- monoclinic Ti<sub>3</sub>TaNb<sub>2</sub>C<sub>6</sub> (P2/m): DFT (r2SCAN) volume per atom 10.7 A^3/atom
- stannite-type Cu<sub>2</sub>ZnSnS<sub>4</sub>: DFT-LDA volume per atom 19.0 A^3/atom; vs observed: Cu2ZnSnS4 (I-4): volume = 20.02 Å³/atom (293 K, diffraction)
- Fe2Co4PbSi (R-3m), +0.5% biaxial strain in the (0001) plane: DFT (PBE) volume per atom 12.8 A^3/atom
- tetragonal MnFeNi<sub>6</sub> (P4/mmm), ε<sub>biax</sub> = +1.5% in the (100) plane: MACE-MPA-0 (machine-learned potential) volume per atom 11.5 A^3/atom